Computed values

ordered HgBr₀.₇₅Cl₀.₇₅I₀.₅ [No. 42]; rVV10; cell volume per atom 33 Å³/atom
rock-salt ScP [Fm-3m]; GGA-PBEsol; cell volume per atom 18 Å³/atom; vs expt.: volume 18.74 Å³/atom (diffraction)
AuCsH₃ [No. 139]; BLYP; cell volume per atom 22 Å³/atom
WNb₂Ta₃ [No. 65]; GGA-PBEsol; cell volume per atom 17 Å³/atom
ordered PdIn₀.₅Ga₀.₅ [No. 225]; GGA-PBEsol; cell volume per atom 16 Å³/atom
RuO₄ [No. 15], pressure: 3 GPa; r2SCAN+D3(BJ); cell volume per atom 13 Å³/atom
MoPbSe₄ [No. 88]; r²SCAN; cell volume per atom 29 Å³/atom
Li2LuBiTe4 [P2/m]; GGA-PBEsol; cell volume per atom 28 Å³/atom
Ga₂Se₃ [No. 12]; rVV10; cell volume per atom 26 Å³/atom; vs expt.: Ga2Se3 (Cc): volume 24.56 Å³/atom (diffraction)
Sr₂OIBr [No. 46]; r2SCAN+SOC; cell volume per atom 30 Å³/atom
SrCaAuZn [Amm2]; r2SCAN+SOC; cell volume per atom 28 Å³/atom
RhIrPb₂N₂ [No. 47]; HSE; cell volume per atom 19 Å³/atom
NbWC₂ [No. 25]; HSE; cell volume per atom 11 Å³/atom
Zn₄MoZr [No. 216], biaxially strained by -0.5% in the (111) plane; DFT-LDA; cell volume per atom 14 Å³/atom
Zn₂RhY₃ [No. 123]; BLYP; cell volume per atom 23 Å³/atom
Zr₅Te [No. 12]; HSE (remark: doubtful: it relaxed to a cell whose proportions differ from the given one's by over 8%); cell volume per atom 23 Å³/atom